Computed values

Q: What does HSE06 give for NiRu₂ (space group P3̄m1)?
A: The density of states within about 0.2 eV of the Fermi level is 0.940 states/eV per atom and the mean Fermi velocity is 5.206 10⁵ m/s.

Task: estimate the SevenNet-l3i5 (machine-learned potential) result for AlNbMn (space group P6₃/mmc).
Answer: shear modulus (Hill average) 46.47 GPa, Young's modulus (Hill average) 124.3 GPa, elastic constant C11 208.9 GPa, elastic constant C12 120.0 GPa, elastic constant C13 71.39 GPa and elastic constant C33 209.3 GPa

Q: What does LDA give for La₄C₄SO₃ (space group Cm)?
A: The volume is 17.8 Å³ per atom.

Task: estimate the r2SCAN+rVV10 result for HgPb₆Se₇ (space group I4/mmm) (remark: doubtful: the gap is so narrow that the bands may be crossed or inverted).
Answer: computed band gap 0.13 eV

Q: What does PET-MAD-S 1.6 (machine-learned potential) give for In₃P₂As (space group P3̄m1)?
A: The lowest optical phonon at the zone centre (negative if imaginary) is 52.57 cm⁻¹.

Q: What does PBEsol give for VTa₃C₄ (space group Pm3̄m)?
A: The bulk modulus is 336 GPa.

Q: What does HSE06 give for Mn₂Fr₂BrCl₅ (space group Amm2) (remark: not the ground state)?
A: The net moment is 1.00 μB per atom.

Q: What does HSE06 give for Na4OBr2 (space group I4/mmm)?
A: The computed band gap is 3.41 eV.

Q: What does HSE06 give for Sc₄OSe₃ (space group Cmmm) (on the lattice of Sc4CSe3)?
A: The computed band gap is 0.00 eV.

Task: estimate the HSE06 result for B₃AlAsSb₃ (space group P3m1).
Answer: lowest optical phonon at the zone centre (negative if imaginary) 47.16 cm⁻¹

Q: What does r2SCAN give for RuKF₆ (space group R3̄)?
A: The mean distance to the nearest neighbour is 1.963 Å.

Q: What does HSE06 give for CuPtLa₂ (space group Amm2) (-3.6% biaxial strain in the (100) plane) (remark: without LO-TO splitting)?
A: The top optical phonon is 151 cm⁻¹.

Task: estimate the PET-MAD-S 1.6+D3(BJ) (machine-learned potential) result for BTeF (space group P3m1).
Answer: energy of formation -1.15 eV per atom

Q: What does PET-OMat-S (machine-learned potential) give for Sc₂InYTe₂ (space group P4mm) (-0.8% biaxial strain in the (001) plane)?
A: The energy relative to the unstrained cell is 0.921 meV/atom and the mean in-plane stress, positive in tension is -0.686 GPa.

Task: estimate the r2SCAN result for Sn₃Ge₂Si₃ (space group P3m1) (at 1 GPa).
Answer: density of states within about 0.2 eV of the Fermi level 0.147 states/eV per atom

Experimentally, PtGe2 (Pnnm) has a volume of 17.39 Å³/atom (diffraction).
Q: What does PBEsol give for PtGe₂ (space group Pnnm)?
A: The volume is 17.4 Å³ per atom.